Li2 S2 Sc1 Se2 Tl1 in P1, no. 1, -2.25% uniaxial strain along [010], other dimensions held
functional: hybrid DFT (HSE06)
calculated band gap: 2.54 eV

Se1 Sn1 Te7 Zr3 in Pm, no. 6
functional: SOGGA
calculated band gap: 0.00 eV

tin(IV) chloride in P-43m, no. 215
functional: MS2
calculated band gap: 3.84 eV

Sr2CuO3 in Immm, +2.4% biaxial strain in the (001) plane
functional: hybrid DFT (HSE06)
calculated band gap: 0.00 eV
measured: unstrained Sr2CuO3 (single-chain cuprate, Immm): band gap 1.5 eV

Co1 Cu2 In2 in P3m1, no. 156, at 16 GPa
functional: PBEsol+SOC
calculated band gap: 0.00 eV

Hf1 Pt1 S6 Zr1 in P3m1, no. 156
functional: rVV10+SOC
calculated band gap: 0.57 eV

Na1 P1 Rb2 in P6_3/mmc, no. 194, -0.75% biaxial strain in the (0001) plane
functional: DFT (LDA)
calculated band gap: 0.37 eV

BaPbTe2 in R3m
functional: GLLB-SC
calculated band gap: 2.53 eV

Mg2 Ni1 Zn1 in P4/mmm, no. 123
functional: WC
calculated band gap: 0.00 eV

Sc3InAlN5 in I4mm
functional: DFT (PBEsol)
calculated band gap: 0.29 eV

germanium monosulfide in P3m1, no. 156, -1% biaxial strain in the (0001) plane
functional: hybrid DFT (HSE06)
calculated band gap: 1.17 eV
measured: unstrained GeS (orthorhombic layered, Pnma): band gap 1.69 eV (80 K, optical absorption)

Cu1 Hf1 La1 S4 in Imma, no. 74
functional: PBE0+SOC
calculated band gap: 1.92 eV